DFT results

formula & symmetry & case & theory & remark & result & lab value \\
\hline
B$_{4}$InP$_{5}$ & Imm2, no. 44 & aluminum substituting for indium ($\mathrm{Al_{In}}$), 1 out of 5 & r²SCAN+SOC & - & density of states within about 0.4 eV of the Fermi level 0.038 states/eV per atom & - \\
Pd$_{2}$Sc$_{3}$Zr(101) surface & P4/mmm, no. 123 & thickness t = 12.6 Å & v2-sregTM & - & calculated band gap 0.00 eV & - \\
Ni2Se3 & R-3c & - & PBEsol & - & lattice constant a 6.103 Å; lattice constant c 15.54 Å; density 7.040 g/cm³; mean distance to the nearest neighbour 2.369 Å; shortest distance between two atoms 2.369 Å & - \\
barium dioxide (BaO$_{2}$) & Immm, no. 71 & - & PBEsol & - & volume 17.8 Å³/atom & BaO2 (I4/mmm): volume 16.52 Å³/atom (diffraction) \\
Fe$_{4}$Mo(110) surface & I4/m, no. 87 & thickness t = 4.5 Å & EAM (force field) & - & surface energy 1.77 J/m2 & - \\
Mg$_{3}$S$_{2}$Se & Cc, no. 9 & neutral selenium antisite on the magnesium site ($\mathrm{Se_{Mg}}$) (site 1 of 3), supercell of 48 atoms & BLYP & - & calculated widest gap near the Fermi level 1.459 eV; calculated gap between filled and empty levels 1.459 eV & - \\
NiCO5 & P1 & - & LDA+U & doubtful: the run may have ended in a false, metastable or unconverged electronic or spin state & hole mass (harmonic mean over directions) 3.810 m_e; largest spin moment on one atom 1.536 μB & - \\
AuIn$_{4}$Ni$_{2}$ & R-3m, no. 166 & - & HSE06 & - & density of states within about 0.2 eV of the Fermi level 0.365 states/eV per atom & - \\
Nb$_{14}$RhW & Cmmm, no. 65 & - & HISS & - & density of states within about 0.4 eV of the Fermi level 0.882 states/eV per atom & - \\
La$_{4}$SbSe$_{2}$Sn & P2/m, no. 10 & neutral antimony vacancy defect ($\mathrm{v_{Sb}}$), vs. pure elements, 32 atoms/cell & r2SCAN & - & formation energy 3.87 eV & - \\
HfNi$_{4}$P$_{2}$(001) surface & P4$_{2}$/mnm, no. 136 & thickness t = 3.5 Å & r²SCAN+rVV10 & - & work function 4.67 eV & - \\
La8CuSn2 & P-1 & Sb substituting for Sn, 1 in 6 & HSE06 & - & density of states within about 0.4 eV of the Fermi level 0.822 states/eV per atom & - \\